Computed values

Crystal & Space group & Case & Functional & Remark & Volume [Å³/atom] & measured \\
\hline
C10H8N2 & P21/c & at 4.5 GPa & HSE06+D3 & - & 8.4 & C10H8N2 (P21/c) at ambient pressure: volume = 10.67 Å³/atom (100 K, diffraction) \\
Ti2CrPt & Ama2, orthorhombic & - & PBEsol & not the ground state & 14.4 & - \\